BaTi5O11 (P21/c), Lu on Ti's site by the study of a defect (r2SCAN, against HSE06's band edges) -> mid-gap defect formation energy in the most favourable chemical-potential limit 1.35 eV
Co(SCN)2 (C2/m) by r2SCAN+rVV10 (remark: the magnetic order is undecided) -> maximum magnetic moment on an individual atom 0.83 μB, Js 0.00 T, energy advantage of parallel spin alignment over the best alternative arrangement 0.0 meV per magnetic atom [experiment: ordered moment 3.02 μB (for Co, 1.5 K, neutron powder diffraction)]
ZrTi2Ga4 (101) (I4/mmm, tetragonal) by the study of adsorption in HSE06+D4 (starting from r2SCAN's structures) -> E_ads(H) from HSE06+D4 -0.65 eV, E_ads(N) from HSE06+D4 -1.33 eV, E_ads(H) − E_ads(N) (HSE06+D4) 0.68 eV
NiOs2O6 (P321, trigonal) by r²SCAN -> mass per unit volume 9.72 g/cc, E_hull (compound itself excluded from the hull) 6 meV per atom, cohesive energy per atom 5.37 eV atom⁻¹, electronic density of states at the Fermi level N(EF) 0.09 per eV per atom
Tl2TeS3 (Pnma), (010) surface by r2SCAN+rVV10 -> semi-local DFT electron affinity (EA) 3.42 eV, ionization potential (semilocal DFT) 4.78 eV
PtCrSbO6 (P42nm) by r2SCAN+U -> maximum magnetic moment on an individual atom 2.41 μB, Js 0.00 T, energy advantage of parallel spin alignment over the best alternative arrangement -3 meV per magnetic atom
MgAlSiN3 (P21), (001) surface by r2SCAN+rVV10 (remark: about 0.5 eV more on a face of like energy) -> semi-local DFT electron affinity (EA) 0.10 eV, ionization potential (semilocal DFT) 5.09 eV
YRhIn5 (112) (P4/mmm, tetragonal) by RPBE (remark: on (112), next to In and Y, at a higher saddle than the lowest, with the bond at 1.69 Å) -> O2 dissociation TS energy (RPBE) -2.46 eV
CuGa2AsSe2 (I-4m2, tetragonal) by r²SCAN -> formation energy from the elements -0.52 eV atom⁻¹
MoRh2 (Cmcm, orthorhombic) by r²SCAN -> atomic volume 14.2 A^3/atom
CdTa2O6 (Pbcn) by r²SCAN -> magnetic moment 0.00 μB per atom
LaAsTe (Pnma) by HSE -> magnetic moment 0.00 μB per atom
CaLa2SnO6 (R-3) by r²SCAN -> bulk modulus 111 GPa
Sc3Ni2In4H (P-6, hexagonal) by r²SCAN -> formation energy from the elements -0.55 eV atom⁻¹
Y4BiTe3 (I4/mmm, tetragonal) by GGA-PBEsol -> formation energy from the elements -1.29 eV atom⁻¹
ZnTiN2 (P3m1, trigonal) by HSE -> computed energy band gap 2.15 eV
Tc3Fe13 (Amm2, orthorhombic) by r²SCAN -> formation energy from the elements 0.06 eV atom⁻¹
bixbyite In2O3, gap: HSE06, wavelength: 589, thickness: 500 by r2SCAN with independent particles and HSE06's gap, at 589 nm -> refractive index at 589 nm (for photon energies below the direct gap) 2.05, birefringence at 589 nm (if below the direct band gap) 0.000
InAs by r2SCAN+rVV10 -> computed direct band gap 0.11 eV [experiment: band gap 0.35 eV (zincblende, 300 K)]
Y2Fe2Si2B (Cm, monoclinic) by r²SCAN -> maximum magnetic moment on an individual atom 1.68 μB, Js 0.01 T, abs((N_↑ − N_↓)/(N_↑ + N_↓)) at EF 4 %
BaY6Si3B6O24F2 (P3m1, trigonal) by r2SCAN+U, at the ground state's structure -> Ce(III) 5d level depth below EC (est.) 1.04 eV
Zr4BC3 (Pm-3m, cubic) by r²SCAN -> atomic volume 13.4 A^3/atom
La4OsSi5O18 (P1, triclinic) by r²SCAN -> shear modulus of elasticity 28 GPa, elastic modulus (E) 74 GPa
Mg2NCl (R-3m) by r2SCAN+U, scaled to measurement -> r²SCAN+U emission energy Eem of Mn²⁺ 1.94 eV